Computed values

Crystal & Space group & System & measured & Method & Remark & Result \\
\hline
KCuZrS$_3$ & Cmcm, No. 63 & - & band gap = 1.4 eV (powder, diffuse reflectance) & HSE06 & - & calculated band gap 1.49 eV \\
Zr4Al3Ge & Pmm2 & - & - & r2SCAN & - & formation energy -0.62 eV per atom \\
AuTh$_4$Se$_3$ & I4/mmm, No. 139 & - & - & r2SCAN+rVV10 & - & formation energy -1.51 eV per atom \\
β-brass (CuZn) & Pm-3m, No. 221 & - & bulk modulus = 116.1 GPa (298 K, adiabatic, from single-crystal elastic constants, ultrasonic) & r2SCAN+rVV10 & - & bulk modulus 142 GPa \\
NbSe5 & C2/m & - & - & rev-vdW-DF2 & - & volume 22.5 Å³ per atom \\
Sm$_2$Co$_2$Cl & R-3m, No. 166 & - & - & r2SCAN & - & shear modulus 25 GPa; Young's modulus 65 GPa \\
Sc$_7$V$_9$O$_{24}$ & P1, No. 1 & neutral missing O atom (Va$_{\mathrm{O}}$), O-rich conditions & - & r2SCAN & - & formation energy 5.63 eV \\
Ce$_3$Th$_4$O$_{14}$ & C2/m, No. 12 & - & - & r2SCAN & - & density 8.80 g/cm³; energy above competing phases 8 meV/atom; cohesive energy 7.58 eV/atom \\
Ba$_3$RuO$_6$ & P2$_1$/c, No. 14 & - & - & r2SCAN+rVV10 & - & formation energy -2.32 eV per atom \\
Mn$_6$Ga$_2$N & P4/mmm, No. 123 & - & - & r2SCAN & - & magnetic moment 0.84 μB per atom \\
SrGa$_2$O(BO$_3$)$_2$ & Cm, No. 8 & - & - & HSE06 & - & calculated least direct gap 5.94 eV; calculated band gap with spin-orbit coupling 5.75 eV \\
3R-molybdenum diselenide & R3m, No. 160 & - & MoSe2 (P63/mmc): formation enthalpy = -234.4 kJ/mol (298 K, fluorine combustion calorimetry) & r2SCAN+rVV10 & - & formation energy -0.75 eV per atom \\
Ba$_{24}$Mn$_7$AlO$_{40}$ & I-4m2, No. 119 & - & - & r2SCAN+U & the magnetic order is undecided & largest atomic moment 2.36 μB; magnetisation 0.04 T; lead of parallel spins over the best other order -3 meV per magnetic atom \\
Zr$_5$Mn & Cmmm, No. 65 & - & - & r2SCAN & - & magnetic moment 0.00 μB per atom \\
Sr$_2$PdO$_3$ & Immm, No. 71 & - & - & G₀W₀@r2SCAN (with r2SCAN's spin-orbit coupling added) & - & calculated least direct gap by G0W0 with spin-orbit coupling 2.56 eV; calculated excess of the least direct gap over the band gap by G0W0 with spin-orbit coupling 0.40 eV \\
Sr3Pd2Bi3 & Cmcm & - & - & r2SCAN & - & density 7.88 g/cm³; energy above competing phases 8 meV/atom; cohesive energy 3.42 eV/atom; states at Fermi level 0.33 per eV per atom \\
Mg$_2$V$_4$O$_9$ & C2/c, No. 15 & - & - & r2SCAN & - & volume 9.9 Å³ per atom \\
K2Ga4O7 & P-31m & - & - & r2SCAN+rVV10 & - & electrons' distance to the next band at their edge 3.42 eV; holes' least distance to the next band, among the states near their edge 0.00 eV; hole mass in the lightest direction 1.85 mₑ; hole mass in the heaviest direction 7.42 mₑ; distance from the holes' edge to the other spin's 0.00 eV; holes' distance to the next band at their edge 0.17 eV \\
Na2ZnSnS4 & Pc & - & - & derived from HSE06, and from the study of self-trapping (r2SCAN, with the carrier's self-interaction removed), with any spin-orbit correction & - & calculated band gap, with any spin-orbit shift, less the depth of the self-trapped hole's level 2.29 eV \\
Sr$_2$V$_3$O$_9$ & Cc, No. 9 & element: V & - & PBEsol+U+V (U and V by linear response) & - & band gap by PBEsol+U+V 3.60 eV \\
lead cyanamide (PbCN$_2$) & Pnma, No. 62 & - & - & r2SCAN+rVV10 & - & electrons' least distance to the next band, among the states near their edge 0.00 eV; electron mass in the lightest direction 0.45 mₑ; electron mass in the heaviest direction 0.65 mₑ; distance from the electrons' edge to the other spin's 0.00 eV; electrons' distance to the next band at their edge 0.00 eV; holes' least distance to the next band, among the states near their edge 0.00 eV \\
ZrPdSb & Pnma, No. 62 & compare: mixture & - & LDA against the same mixture relaxed again & - & energy in LDA above the mixture of its competing phases -10 meV per atom \\
SbAsSe3 & P21/c & - & - & the single-layer tool (HSE06, on r2SCAN+D4's structure) & - & band gap of a free layer in HSE06 2.44 eV \\
In$_2$Ti$_2$O$_7$ & C2/m, No. 12 & - & - & HSE06 (on a learned potential's structures, which DFT didn't relax again where its forces were small, with any size correction from that potential's own relaxations, and in HSE06's lattice) & - & migration barrier for interstitial Cu along the easiest path, by HSE06 0.347 eV \\
Ca$_4$TiN$_4$ & P-1, No. 2 & neutral missing N atom (v$_{\mathrm{N}}$), N-rich conditions & - & r2SCAN & - & formation energy 3.35 eV \\
Gd$_3$Pd$_5$ & Cmcm, No. 63 & - & - & r2SCAN & the magnetic order is undecided & largest atomic moment 7.08 μB; magnetisation 0.53 T; size of the spin polarisation at Fermi level 8 %; lead of parallel spins over the best other order -8 meV per magnetic atom \\
Ca3TaO6 & R-3 & (11-23) surface & - & r2SCAN & - & surface energy 0.70 J/m² \\
Zr$_{15}$WO$_{32}$ & I-42m, No. 121 & - & - & PBE0 & - & volume 11.1 Å³ per atom \\
MgB12 & Fm-3m & - & MgB12 (phase not stated): formation enthalpy = -221.8 kJ/mol (298 K) & r2SCAN+rVV10 & - & formation energy -0.01 eV per atom \\
Sr23Hf4SnO32 & Cmmm & (001) surface & - & r2SCAN & - & surface energy 0.65 J/m² \\
SrPbS2 & R-3m & (0001) surface & - & r2SCAN & - & surface energy 0.37 J/m² \\
Ta$_2$Ni$_5$ & Ibam, No. 72 & - & - & r2SCAN & - & volume 12.4 Å³ per atom \\